Simulation summary

| compound | space group | theory | V/N [Å³ per atom] | measured |
|---|---|---|---|---|
| Bi2O2Se (bismuth oxyselenide) | I4/mmm, No. 139 | GAM | 20.2 | volume 18.49 Å³/atom (diffraction) |
| SnCd2SiAs4 | I-4, No. 82 | DFT-r2SCAN | 26.1 | - |